Simulation summary

formula; symmetry; experimental value; method; average volume per atom [Å3/atom]
triclinic Ca16La7BeSb8O48; #1; -; r²SCANh; 14
hexagonal PdAu3Re4N8; #194; -; PBEsol; 11
monoclinic CaYCuHgO4; #10; -; HSE06; 16
monoclinic TlGaS2; #15; -; r²SCAN+rVV10; 25
NaBH4; P42/nmc; -; r²SCAN+rVV10; 9
trigonal ordered W6PoSe5.5S5.5; #143; -; r²SCAN+D4; 20
rhombohedral Cs3ScBr6; #167; -; r²SCAN+rVV10; 41
rhombohedral ScHf2NbCo8; #160; -; r²SCAN; 13
orthorhombic TaAu2; #71; -; r²SCAN; 17
monoclinic CaGeO3; #15; CaGeO3 (Pnma): volume 10.32 Å³/atom (diffraction); r²SCAN; 13
trigonal CsScPt3; #164; -; r²SCAN+rVV10; 34
tetragonal BaNd2PdO5; #127; volume 14.88 Å³/atom (diffraction); r²SCAN+rVV10; 15